r2SCAN+rVV10 gives the (10-11) face of NdNaSe2 in R-3m (top layer a half layer of Na, then Se) (remark: 4f levels left out) a calculated surface band gap of 1.92 eV.
HSE06 hybrid DFT gives the (103) face of ordered GeSe0.5S0.5 in P2_1/m (top layer Se, then S, from the bulk band edges) an ionization potential (IP) of 5.6 eV. Experimentally, GeSe0.5S0.5 (alloy, Pnma) has an ionisation energy of 5.6 eV (XPS).
r2SCAN+U predicts that the (110) face of Rb2VO8P2 in P2_12_12_1 (top layer O, then RbO) has a sphere-integrated magnetisation of the outermost vanadium atoms of 0.69 Bohr magnetons.
r2SCAN+U gives the (01-12) surface of CrF3 in R-3c (ending in half a plane of F over F and Cr) a surface formation energy of 1.0 J m-2.